Task: estimate the HSEsol result for the (010) surface of In2MnNiO6 (P21/c) (8.0 Å film).
Answer: largest spin moment on one atom 2.817 μB

Task: estimate the HSE06 result for Te_Br in RbCaBrI2 (No. 11) (1-in-6 replacement) (remark: doubtful: the result may have an error that comes from the set-up or the analysis).
Answer: largest spin moment on one atom 0.620 μB

Q: What does LDA give for a (11-20) slab of CrAlF6 (No. 148) (5.0 Å thick film)?
A: The largest spin moment on one atom is 2.911 μB.

Q: What does HSE06 give for a (311) slab of L12 CrPt3 (No. 221) (7.0 Å thick film) (remark: doubtful: the result may have an error that comes from the set-up or the analysis)?
A: The largest spin moment on one atom is 3.564 μB.

Q: What does r2SCAN+SOC give for a (110) slab of Li2UBr6 (No. 12) (11.4 Å thick film)?
A: The largest spin moment on one atom is 1.989 μB and the largest orbital moment on one atom, in size is 1.013 μB.

Q: What does r²SCAN give for a (111) slab of Rb2RuI6 (No. 225) (19.1 Å thick film)?
A: The largest spin moment on one atom is 1.516 μB.

Q: What does HISS give for M-TbTaO4?
A: The largest spin moment on one atom is 5.911 μB.
Measurements on it find an ordered moment of 7.5 μB (monoclinic fergusonite (M), for Tb, 1.5 K, powder neutron diffraction).

Task: estimate the r²SCAN result for V_F^× (site 1 of 2) in LiH2AsOF6 (No. 74) (calculated in a cell of 44 atoms) (remark: doubtful: differences from other cells or methods may come from unequal k-meshes, smearings or other settings).
Answer: largest spin moment on one atom 0.175 μB